DFT results

Co2MnAl (space group Fm-3m) by r2SCAN → formation energy -0.36 eV per atom [measured: Co2MnAl (alloy, Pm-3m): formation enthalpy -110.4 kJ/mol, or -0.2861 eV/atom (298 K, high-temperature direct synthesis calorimetry)]
D022 Al$_{3}$Ta by r2SCAN → formation energy -0.37 eV per atom [measured: formation enthalpy -26.1 kcal/mol (298 K)]
Ge$_{3}$As$_{2}$Te$_{6}$ (space group R-3m) by r²SCAN+rVV10 → formation energy -0.01 eV per atom
FeCuBi$_{2}$O$_{6}$ (space group R3) by r²SCAN+U+rVV10 → formation energy -1.26 eV per atom
InZr$_{2}$C MAX phase by r2SCAN → formation energy -0.83 eV per atom
RbBS3 (space group P21/c) by r2SCAN → formation energy -0.84 eV per atom
YMn3Al4O12 (space group Im-3) by r²SCAN+U → formation energy -2.98 eV per atom
Ru$_{3}$Si (space group P4/mmm) by r2SCAN → formation energy -0.25 eV per atom
SrZn(CO3)2 (space group R-3) by r2SCAN → formation energy -1.99 eV per atom
SnSb$_{2}$Te$_{3}$ (space group P-3m1) by vdW-DF-cx → formation energy -0.13 eV per atom
RuNa$_{2}$O$_{3}$ (space group C2/m) by r2SCAN → formation energy -1.53 eV per atom
Ir$_{4}$Y$_{3}$Ge$_{13}$ (space group Pm-3n) by r2SCAN → formation energy -0.51 eV per atom
fluorite-type NbH$_{2}$ (space group Fm-3m) by r2SCAN → formation energy -0.27 eV per atom
GaIr$_{2}$SrSi (space group I4mm) by r2SCAN → formation energy -0.83 eV per atom
SiC$_{2}$N$_{4}$ (space group Pn-3m) by r2SCAN → formation energy -0.21 eV per atom
rock-salt BaO (space group Fm-3m) by r2SCAN → formation energy -2.77 eV per atom [measured: formation enthalpy -548.1 kJ/mol (cubic, 298 K)]
CdNa$_{2}$SiO$_{4}$ (space group I-42m) by r2SCAN → formation energy -2.19 eV per atom
NiCoCaSi$_{2}$ (space group I-4m2) by PBEsol → formation energy -0.67 eV per atom
Sc3ZnC (space group Imma) by r2SCAN → formation energy -0.53 eV per atom
Co$_{21}$Ge$_{2}$B$_{6}$ (space group Fm-3m) by r2SCAN → formation energy -0.11 eV per atom
ScBi$_{3}$O$_{6}$ (space group R-3) by r2SCAN → formation energy -1.87 eV per atom
Nb5Pd4As4 (space group I4/m) by r2SCAN → formation energy -0.57 eV per atom
Cd2PtO4 (space group Pbam) by r2SCAN → formation energy -1.06 eV per atom
CoSrGe$_{3}$ (space group I4mm) by r2SCAN → formation energy -0.35 eV per atom
AlTa$_{6}$Sb (space group Pm-3) by PBEsol → formation energy -0.13 eV per atom
C$_{4}$H$_{2}$O$_{2}$SCl$_{2}$ (space group C2/c) by r²SCAN+rVV10 → formation energy -0.20 eV per atom
CrB-type ScSi (space group Cmcm) by r2SCAN → formation energy -0.87 eV per atom
Cu$_{3}$Pt$_{4}$Mn (space group R-3m) by r2SCAN → formation energy -0.29 eV per atom
Nd$_{3}$P$_{2}$Te (space group P-3m1) by r2SCAN → formation energy -1.84 eV per atom
MgGeF$_{6}$ (space group R-3) by r²SCAN+rVV10 → formation energy -3.18 eV per atom
Al$_{2}$MgSiN$_{4}$ (space group I-42m) by r²SCAN+rVV10 → formation energy -1.51 eV per atom
SnCaTe$_{2}$ (space group R-3m) by r²SCAN+rVV10 → formation energy -1.05 eV per atom